Computed values

vdW-DF3-opt2 gives Tl-2212 (Tl-2212) a magnetic moment of 0.00 μB/atom.
AM05 gives Ba2Cl2Cu3O4 (#139) a magnetic moment of 0.04 μB/atom.
r2SCANh gives Ni3(BO3)2 (Pnnm) (remark: in its own antiferromagnetic order) a magnetic moment of 0.00 μB/atom.
revPBE predicts that C14 Fe2Sc (#194) has a magnetic moment of 0.96 μB/atom. In the lab, it shows a net moment of 0.967 μB/atom (at 4.2 K, by magnetometry).
optB86b-vdW gives crednerite CuMnO2 (remark: in its own antiferromagnetic order) a magnetic moment of 0.00 μB/atom.
HSEsol predicts that K2Mn(SO4)2·2H2O (P-1) (remark: in its own antiferromagnetic order) has a magnetic moment of 0.00 μB/atom.
vdW-DF-cx predicts that FeAl2O4 (Fd-3m) (remark: in its own antiferromagnetic order) has a magnetic moment of 0.00 μB/atom.
B3LYP predicts that A15 vanadium-gallium (remark: in its own antiferromagnetic order) has a magnetic moment of 0.00 μB/atom.
BEEF-vdW gives Heusler GaNi2V a magnetic moment of 0.00 μB/atom.
r2SCANh gives C15 LaRu2 (Fd-3m) a magnetic moment of 0.64 μB/atom.
revPBE gives spinel zinc chromite (remark: in its own antiferromagnetic order) a magnetic moment of 0.00 μB/atom.
optB88-vdW predicts that B2 cobalt aluminide has a magnetic moment of 0.00 μB/atom.
PBE+D3 gives A15 IrTi3 (#223) a magnetic moment of 0.00 μB/atom.
optB88-vdW predicts that orthorhombic dicobalt silicide has a magnetic moment of 0.18 μB/atom.
vdW-DF2 gives GaHfNi2 (#225) a magnetic moment of 0.00 μB/atom.
HSE gives Ge3Mo5 (#193) a magnetic moment of 0.27 μB/atom.
GGA-PBE gives rutile-type osmium dioxide a magnetic moment of 0.00 μB/atom.
PBE0 predicts that trirutile-type nickel tantalate (remark: in its own antiferromagnetic order) has a magnetic moment of 0.00 μB/atom.
PBE+D3 gives Ga4Mn (#229) (remark: in its own antiferromagnetic order) a magnetic moment of 0.00 μB/atom.
B3LYP gives rock-salt thulium monotelluride (#225) (4f electrons treated as valence) (remark: in its own antiferromagnetic order) a magnetic moment of 0.00 μB/atom.
BEEF-vdW predicts that MoF5 (C2/m) has a magnetic moment of 0.00 μB/atom.
r2SCANh predicts that M-type hexaferrite PbFe12O19 has a magnetic moment of 0.62 μB/atom. Experiment gives PbFe12O19 (P63/mmc) a saturation moment per atom of 0.613 μB (hexaferrite).
r2SCANh gives MnSn2 (manganese distannide) (#140) (remark: in its own antiferromagnetic order) a magnetic moment of 0.00 μB/atom.
optB86b-vdW predicts that MoBr3 (molybdenum tribromide) (#59) (remark: in its own antiferromagnetic order) has a magnetic moment of 0.00 μB/atom.
revPBE predicts that Ba2BiFeS5 (#62) (remark: in its own antiferromagnetic order) has a magnetic moment of 0.00 μB/atom.
r2SCAN+rVV10 gives Fe2GaMn (#225) (remark: in its own antiferromagnetic order) a magnetic moment of 0.00 μB/atom.
revPBE+D3 gives CrCl3 (C2/m) (remark: D3 may have made this false; in its own antiferromagnetic order) a magnetic moment of 0.00 μB/atom. Experimentally, CrCl3 (rhombohedral low-temperature phase, R-3) has a saturation moment per atom of 0.75 μB (in a saturating field, 2 K, magnetization).
r²SCAN predicts that 6H-B Ba3NiO9Sb2 (remark: in its own antiferromagnetic order) has a magnetic moment of 0.00 μB/atom.
AM05 predicts that Cu2O(SO4) (copper oxysulfate) (#12) (remark: in its own antiferromagnetic order) has a magnetic moment of 0.00 μB/atom. As measured, CuS0.5O2.5 (alloy, C2/m) has a saturation moment per atom of 0.0575 μB (along b, 1.5 K, neutron diffraction).
revPBE+D3 gives rock-salt chromium nitride (#225) (remark: in its own antiferromagnetic order) a magnetic moment of 0.00 μB/atom.
RPBE predicts that BaV6O11 (P63/mmc) has a magnetic moment of 0.56 μB/atom.
vdW-DF2 gives double perovskite cesium sodium iron chloride (#225) (remark: in its own antiferromagnetic order) a magnetic moment of 0.00 μB/atom.